Simulation summary

| crystal | space group | system | expt. | theory | remark | result |
|---|---|---|---|---|---|---|
| In4RbI5 | I4/m | - | - | TASK | - | harmonic average of the effective mass of holes over crystal directions 0.594 m₀ |
| Pd6Ca2Ge3 (10-10) surface | P-62m | 6.3 Å film | - | WC | doubtful: it includes the strain energy of another functional's geometry | surface energy σ 1.16 J m⁻² |
| Sn3InIr2Ca2 (010) surface | Cm | 4.3 Å film | - | HSE06 hybrid DFT | doubtful: it includes the strain energy of another functional's geometry | surface energy σ 1.01 J m⁻² |
| Cr2ScYO8 (100) surface | I-4m2 | 10.4 Å film | - | HSE06 hybrid DFT | doubtful: the run may have ended in a false, metastable or unconverged electronic or spin state | mean density of states in a window of roughly ±0.2 eV centred on EF 0.117 states/eV per atom |
| MgKSbBr2Cl4 | C2 | - | - | r2SCAN meta-GGA | - | compression modulus 17 GPa |
| HfTiCrN3 (11-20) surface | P3m1 | 4.6 Å film | - | HSE06 hybrid DFT | not the ground state; doubtful: the cells may be in different spin or electronic states, so their differences needn't come from the stated change | mean density of states in a window of roughly ±0.2 eV centred on EF 0.129 states/eV per atom; spin polarisation of the electronic states near the Fermi level 37.74 % |
| Ta3S2 | I4/mmm | - | - | HSE06+D3(BJ) | - | mean density of states in a window of roughly ±0.4 eV centred on EF 0.368 states/eV per atom |
| Zn5Ir6Ge (010) surface | Cmmm | 19.1 Å film | - | r2SCAN meta-GGA | - | electron work function 4.95 eV |
| AlGa4BN4Sb2 | Cm | - | - | HSE06 hybrid DFT | - | theoretical band gap 0.00 eV |
| BaAl2O4 (barium monoaluminate) | C2 | - | BaAl2O4 (P63): Debye temperature = 428 K (polycrystal, calorimetric, relaxation calorimetry) | r2SCAN meta-GGA | doubtful: the cell is unstable against strain in DFT | G_VRH 38.49 GPa; E_Hill 101.7 GPa; Hill-averaged Poisson ratio 0.321; longitudinal sound speed in the polycrystalline material 5.997 km s⁻¹; aggregate shear-wave velocity VS 3.077 km s⁻¹; Debye characteristic temperature from elastic data 417.0 K |
| GeTe (germanium monotelluride) | P3m1 | two-dimensional (2D) nanosheet, 3 layers | - | vdW-DF-C09 | - | cleavage energy Ecl 0.52 J m⁻² |
| Cu3AuInSb | R3m | - | - | PET-MAD-S 1.6 (machine-learned potential) | - | cell volume per atom 16.9 Å³ per atom |
| Zn5La4Ca (110) surface | P4/mmm | 5.2 Å film | - | r2SCAN+SOC | - | mean density of states in a window of roughly ±0.2 eV centred on EF 1.199 states/eV per atom |
| NaKRbSb (10-10) surface | P-3m1 | 4.9 Å film | - | HSE06 hybrid DFT | - | ionization energy 1.88 eV |
| SnZrS4 (100) surface | P21 | 18.7 Å film | - | HSE12 | - | theoretical band gap 1.63 eV |
| Fe2CuS3 | Pnma | - | - | HSE06 hybrid DFT | - | mean density of states in a window of roughly ±0.4 eV centred on EF 0.363 states/eV per atom |
| RhIrCa2Ge4 | Amm2 | Bi_Ge defect (next to 1 Ge, 2 Ir and 1 Rh), 1 in 16 | - | mBEEF | - | mean density of states in a window of roughly ±0.4 eV centred on EF 0.412 states/eV per atom |
| CsAcSSe | R3m | neutral S-on-Se antisite, 28-atom cell, from the pure elements | - | DFT (PBEsol) | - | formation energy -0.21 eV |
| InAu2Cu2Sb | Imm2 | - | - | PET-MAD-S 1.6 (machine-learned potential) | - | E_form 0.05 eV per atom |
| AgAuCl4 (silver tetrachloroaurate) | C2/c | two-dimensional (2D) nanosheet, 2 layers | - | r2SCAN+D3(BJ) | - | E_vac − E_CBM 6.06 eV |
| Nb6O | C2/m | C_O defect, 1 in 4 | - | DFT (PBEsol) | - | substitution energy E_sub 3.14 eV |
| zincblende cadmium(II) sulfide | F-43m | - | band gap = 2.4 eV (sphalerite) | HSE06 hybrid DFT | - | theoretical widest gap in the density of states around EF 2.119 eV; theoretical electronic gap between occupied and empty levels 2.119 eV |
| Al3PtTa2 | P63/mmc | - | - | WC | - | mean density of states in a window of roughly ±0.4 eV centred on EF 0.386 states/eV per atom |
| GaInAg2GeO6 | C2 | - | - | TASK | - | CBM effective mass 0.40 m₀ |